Simulation summary

r2SCAN predicts that TiMoCo6 (#187) (-1% (0001) biaxial strain) has a calculated E_gap of 0.00 eV.

GW (G0W0 from r2SCAN) gives AgC6F5 (#63) a calculated Eg^dir of 5.479 eV.

MACE-MPA-0 (machine-learned potential) gives CrGeO4 (#113) a mean atomic volume of 9.9 A^3/atom.

HSE06 predicts that CdZn5O6 (#156) (in the CuZn5O6 lattice) has a calculated Eg^dir of 1.662 eV.

PET-OMat-S (machine-learned potential) predicts that HfNb4N5 (#12) has a shear modulus (VRH average) of 117.2 GPa, an E_VRH of 307.0 GPa, a Poisson's ratio (Hill) of 0.310, a longitudinal acoustic velocity (polycrystalline average) of 6.815 km s⁻¹, a vt (polycrystal) of 3.577 km s⁻¹ and a Debye temperature from elastic wave velocities of 531.7 K.

PET-MAD-S 1.6 (machine-learned potential) predicts that Ga2As2Se3Te3 (#10) (uniaxial strain ε = +0.5% along [010]) has a mean atomic volume of 26.2 A^3/atom.

r2SCAN predicts that TaW2Mo8 (#12) has a DOS within ~0.4 eV of EF of 0.498 states/eV per atom.

r2SCAN gives Ga4N2PAs (#8) (under +3.38% shear between [010] and [100]) a DOS within ~0.2 eV of EF of 0.084 states/eV per atom, an E(ε) − E(0) of 3.197 meV atom⁻¹ and a shear stress of 1.843 GPa.

PBE0 predicts that Sb2S7 (#2) (-2% (001) biaxial strain) has a calculated E_gap of 2.63 eV.

HSE12 gives SbAsTe3 (P21/m) (on the lattice of BiAsTe3) a calculated Eg^dir of 0.862 eV.

PBEsol+DMFT gives Sr2Mn4Si3Ge (#38) a long-time d-shell moment in the paramagnet (maximum over sites) of 2.090 Bohr magnetons and a largest instantaneous d-electron local moment of 2.702 Bohr magnetons.

r2SCAN predicts that BaSrPb2Te4 (#10) has a crystallographic density Dx of 6.276 g/cm³, a mean nearest-neighbour (NN) spacing of 3.321 Å, a lattice parameter a of 8.235 Å, a lattice parameter b of 4.752 Å, a lattice parameter c of 8.242 Å and a conventional unit cell angle β of 109.4 °.

r2SCAN predicts that Hf2TiPd4Bi4 (#6) has an average distance from the Bi site to its first coordination shell of 3.046 Å.

PBEsol predicts that Ta3MnO8 (Cm) (on the lattice of V3MnO8) has a net spin moment of 0.31 μB per atom.

r2SCAN predicts that Zr6FeCd5 (Immm) (at 6 GPa) has a lattice parameter a of 4.781 Å, a lattice parameter b of 6.950 Å, a lattice parameter c of 14.15 Å, a crystallographic density Dx of 8.229 g/cm³, a mean nearest-neighbour (NN) spacing of 2.811 Å and a distance from zirconium to the closest atom in its first coordination shell of 2.657 Å.

rVV10 gives ordered Zr0.5Ti0.5Se2 (#10) (-3% (001) biaxial strain) a mean atomic volume of 23.1 A^3/atom. Measurements on unstrained Zr0.5Ti0.5Se2 (P2/m) find a volume of 23.13 Å³/atom (diffraction).

N12 gives LaPd3Ni2 (#191) a DOS within ~0.2 eV of EF of 0.981 states/eV per atom, a shear modulus (VRH average) of 54.09 GPa, an E_VRH of 143.4 GPa, a second-order elastic constant C11 of 197.1 GPa, a second-order elastic constant C12 of 107.2 GPa and a second-order elastic constant C13 of 100.2 GPa.

HSE06 predicts that NbW2Pt2Al4 (C222) has an enthalpy of formation of -0.22 eV/atom.

evGW0@r2SCAN predicts that CTe2 (Pbcn) (at 1.5 GPa) has a calculated E_gap of 1.22 eV.

HSE06 gives MgGe2ZnO4 (#25) a calculated Eg^dir of 0.831 eV.

PBEsol predicts that Ti5Fe4Ir (P4/mmm) has a second-order elastic constant C13 of 152.1 GPa, a second-order elastic constant C33 of 340.4 GPa, a second-order elastic constant C44 of 75.39 GPa, a maximum local spin moment of 0.416 Bohr magnetons, a Poisson's ratio (Hill) of 0.320 and a longitudinal acoustic velocity (polycrystalline average) of 6.251 km s⁻¹.

PBEsol gives Mg2Al (C2/c) a Debye temperature from elastic wave velocities of 320.2 K.

rVV10 gives VMo3S7Se (Cm) a DOS within ~0.4 eV of EF of 0.335 states/eV per atom.

PBEsol+DMFT gives IrNi7 (#225) a largest instantaneous d-electron local moment of 1.049 Bohr magnetons.